Computed values

| formula | space group | system | functional | remark | result | measured |
|---|---|---|---|---|---|---|
| wurtz-stannite Li2CdSiS4 | - | - | r²SCAN | - | energy of formation -1.14 eV/atom | - |
| HfCoAs | Pnma | - | r²SCAN | - | bulk modulus 194 GPa | - |
| trigonal Bi2RuSbO6(SeO4)2 | No. 163 | - | r²SCAN+rVV10 | - | net moment 0.00 μB/atom | - |
| LiAgF4 | C2/c | - | the study of doping limits (r²SCAN+rVV10, against HSE06's band edges) | - | p-type doping limit above the valence-band top 0.43 eV; n-type doping limit below the conduction-band bottom -0.25 eV | - |
| orthorhombic CaYNi4Si4 | No. 65 | - | r²SCAN | - | net moment 0.00 μB/atom | - |
| La6GeTe5 | P-3m1 | (01-14) surface | r²SCAN | on (01−14), next to Ge and La | barrier to splitting gaseous H2 in r2SCAN 0.22 eV; barrier to splitting adsorbed H2 in r2SCAN 0.37 eV; transition-state energy for splitting H2 in r2SCAN 0.22 eV; energy of H2's fragments side by side in r2SCAN -0.10 eV | - |
| BaV2TeO8 | P21/c | - | HSE | - | theoretical least direct gap 3.97 eV | - |
| orthorhombic NbO2Br | No. 62 | - | r²SCAN+rVV10 | - | bulk modulus 47 GPa | - |
| monoclinic Li2Ba(O2)2 | No. 15 | - | r²SCAN | - | hole self-trapping energy 1.10 eV; depth of the self-trapped hole's level 2.72 eV | - |
| trigonal Gd2YO3ClF2 | No. 164 | - | r²SCAN+rVV10 | - | largest atomic moment 6.86 μB; magnetisation 0.00 T; lead of parallel spins over the best other order -3 meV per magnetic atom | - |
| trigonal Na2Mg2Zr8Cd3N4 | No. 164 | - | r²SCAN | - | density 5.50 g/cm³; energy above competing phases 49 meV/atom; cohesive energy 4.73 eV/atom; states at Fermi level 0.39 per eV per atom | - |
| trigonal Bi2UO6 | No. 164 | - | r²SCAN | - | density 9.99 g/cm³; energy above competing phases 22 meV/atom; cohesive energy 5.21 eV/atom | - |
| tetragonal ZnSiAs2 | No. 115 | - | r²SCAN | - | energy of formation -0.23 eV/atom | ZnSiAs2 (I-42d): formation enthalpy -92.9 kJ/mol |
| monoclinic Ag3Mg4In2AlS10 | No. 5 | - | the study of doping limits (r²SCAN, against HSE06's band edges) | - | p-type doping limit above the valence-band top 0.77 eV; n-type doping limit below the conduction-band bottom 0.82 eV; lower doping limit 0.77 eV | - |
| trigonal LiB26N26 | No. 147 | - | HSE | - | theoretical band gap 1.50 eV | - |
| cubic Y3ScS6 | No. 206 | - | r²SCAN | - | bulk modulus 70 GPa | - |
| rhombohedral Hg3Sc2S6 | No. 148 | - | r²SCAN+rVV10 | - | density 5.20 g/cm³; energy above competing phases 178 meV/atom; cohesive energy 3.61 eV/atom | - |
| CsOsO4 | Pbcn | (101) surface | r²SCAN+rVV10 | perhaps lowered by a distortion | surface energy 0.09 J/m2 | - |
| γ-MoC | P-6m2 | - | LDA | - | density 8.96 g/cm³; energy above competing phases -78 meV/atom; states at Fermi level 0.20 per eV per atom | density 8.65 g/cm³ (γ, hexagonal) |
| monoclinic Cu29Be3Ge4 | No. 8 | - | r²SCAN | - | net moment 0.00 μB/atom | - |
| monoclinic YSc2Ge6SbTe12 | No. 12 | - | r²SCAN | - | density 5.61 g/cm³; energy above competing phases 53 meV/atom; cohesive energy 3.49 eV/atom | - |
| orthorhombic YIr | No. 63 | - | r²SCAN | - | density 10.77 g/cm³; cohesive energy 6.43 eV/atom; states at Fermi level 0.258 per eV per atom | - |
| Th2GeC | R-3m | (10-11) surface | r²SCAN+rVV10 | - | surface energy 1.42 J/m2 | - |
| L21 YbPd2Sn | - | - | r²SCAN | the magnetic order is undecided | largest atomic moment 0.41 μB; magnetisation 0.06 T; size of the spin polarisation at Fermi level 72 %; lead of parallel spins over the best other order 2 meV per magnetic atom | ordered moment 1.6 μB (for Yb, rare-earth Mössbauer spectroscopy) |
| orthorhombic Ba2AgInTe3 | No. 64 | - | r²SCAN+rVV10 | - | net moment 0.00 μB/atom | - |
| K2Pd6Si | Fm-3m | - | r²SCAN | - | net moment 0.00 μB/atom | - |
| monoclinic Sc8InSe6S6 | No. 6 | - | r²SCAN | - | volume 23.2 Å³/atom | - |
| trigonal NaAlSnP2 | No. 156 | (11-20) slab | r²SCAN+rVV10 | - | surface energy 0.77 J/m2 | - |
| Zn4Be3Ge3O12S | P-43n | - | r²SCAN | - | energy of formation -2.04 eV/atom | - |
| tetragonal BaTa16Re6Sb4 | No. 123 | - | r²SCAN+rVV10 | - | net moment 0.00 μB/atom | - |
| orthorhombic PrRhGe2 | No. 63 | (001) slab | r²SCAN | - | work function 3.99 eV | - |
| orthorhombic GaReO5 | No. 19 | - | r²SCAN | - | density 4.82 g/cm³; energy above competing phases 99 meV/atom; cohesive energy 5.24 eV/atom | - |